{"compound": "wurtzite Si0.5Ge0.5", "space_group": "P63mc, hexagonal", "method": "PBEsol", "atomic volume [Å3/atom]": 21.5}
{"compound": "TiSi5N8", "space_group": "I-4", "system": "at 3 GPa", "method": "GFN1-xTB (tight binding)", "atomic volume [Å3/atom]": 10.2}
{"compound": "wurtzite aluminum antimonide", "system": "under biaxial strain of +0.8% in the (0001) plane", "method": "PBEsol", "atomic volume [Å3/atom]": 29.7, "experimental value": "unstrained AlSb (F-43m): volume = 28.86 Å³/atom (diffraction)"}
{"compound": "ordered GeTe0.25Se0.75", "space_group": "R3m, rhombohedral", "system": "at p = 4 GPa", "method": "LDA", "atomic volume [Å3/atom]": 21.2}
{"compound": "sodium lanthanum zirconium oxide NaLaZr2O6", "space_group": "Fm-3m, cubic", "method": "PBEsol", "atomic volume [Å3/atom]": 13.8}
{"compound": "intermetallic Fe6CoPdNi2", "space_group": "P4mm, tetragonal", "method": "PBEsol", "atomic volume [Å3/atom]": 11.4}
{"compound": "cobalt copper telluride CoCuTe4", "space_group": "P21/c, monoclinic", "method": "LDA", "atomic volume [Å3/atom]": 21.1}
{"compound": "titanium hafnium molybdenum silicide Ti2HfMoSi4", "space_group": "Pmm2, orthorhombic", "method": "PBE", "atomic volume [Å3/atom]": 15.6}
{"compound": "SiO2", "space_group": "P6222", "system": "+2% uniaxial strain along [0001]", "method": "Tersoff (force field)", "atomic volume [Å3/atom]": 14.3, "experimental value": "unstrained SiO2 (P6222): volume = 13.23 Å³/atom (diffraction)"}
{"compound": "HfWSbP", "space_group": "Imm2", "system": "+2.4% biaxial strain in the (001) plane", "method": "PET-MAD-S 1.6 (machine-learned potential)", "atomic volume [Å3/atom]": 19.2}
{"compound": "lanthanum yttrium aluminum oxide LaYAl2O6", "space_group": "I-42m, tetragonal", "system": "under uniaxial strain of +1.6% in the [100] direction", "method": "SevenNet-0 (machine-learned potential)", "atomic volume [Å3/atom]": 10.8}
{"compound": "Zr4CN3", "space_group": "Pm-3m, cubic", "system": "under biaxial strain of +1.2% in the (001) plane", "method": "PET-MAD-S 1.6 (machine-learned potential)", "atomic volume [Å3/atom]": 12.6}
{"compound": "hafnium carbide Hf8C5", "space_group": "R-3m, rhombohedral", "system": "under biaxial strain of -2% in the (0001) plane", "method": "r²SCAN", "atomic volume [Å3/atom]": 14.7}
{"compound": "ordered Si0.5Sn0.5", "space_group": "R3m, rhombohedral", "system": "under biaxial strain of -3% in the (0001) plane", "method": "PBEsol", "atomic volume [Å3/atom]": 25.7}
{"compound": "alpha-zirconium nitride bromide", "method": "MACE-MPA-0+D3(BJ) (machine-learned potential)", "atomic volume [Å3/atom]": 21.1, "experimental value": "volume = 21.37 Å³/atom (diffraction)"}
{"compound": "hafnium tetrachloride", "space_group": "P2/c, monoclinic", "system": "under uniaxial strain of +1% in the [100] direction", "method": "PET-MAD-S 1.6+D3(BJ) (machine-learned potential)", "atomic volume [Å3/atom]": 27.3, "experimental value": "unstrained HfCl4 (P2/c): volume = 27.35 Å³/atom (diffraction)"}
{"compound": "W3Mo5N8", "space_group": "Pmm2", "system": "Pmm2 order with 56% unlike pairs", "method": "LDA", "atomic volume [Å3/atom]": 9.7}
{"compound": "IrSe2", "space_group": "P-3m1", "system": "+1.2% biaxial strain in the (0001) plane", "method": "PBE+D3(BJ)", "atomic volume [Å3/atom]": 19.7, "experimental value": "unstrained IrSe2 (Pnma): volume = 19.35 Å³/atom (diffraction)"}
{"compound": "SnGeSi2O8", "space_group": "P1", "system": "+0.8% uniaxial strain along [001]", "method": "rigid-ion Morse (force field)", "atomic volume [Å3/atom]": 18.0}
{"compound": "barium cobalt hafnium oxide BaCoHfO4", "space_group": "I4mm, tetragonal", "method": "PBEsol", "atomic volume [Å3/atom]": 12.9}
{"compound": "intermetallic TiNbMo2", "space_group": "Fm-3m, cubic", "method": "MACE-MPA-0 (machine-learned potential)", "atomic volume [Å3/atom]": 16.6}
{"compound": "ordered AsTa0.5Nb0.5O4", "space_group": "Pm, monoclinic", "method": "PBE", "atomic volume [Å3/atom]": 13.2}
{"compound": "Cr2HF", "space_group": "P-4m2, tetragonal", "system": "at p = 6 GPa", "method": "PBE", "remark": "not the ground state", "atomic volume [Å3/atom]": 9.5}
{"compound": "intermetallic Co3Mn", "space_group": "Pm-3m, cubic", "system": "under biaxial strain of +0.5% in the (001) plane", "method": "MEAM (force field)", "atomic volume [Å3/atom]": 11.2}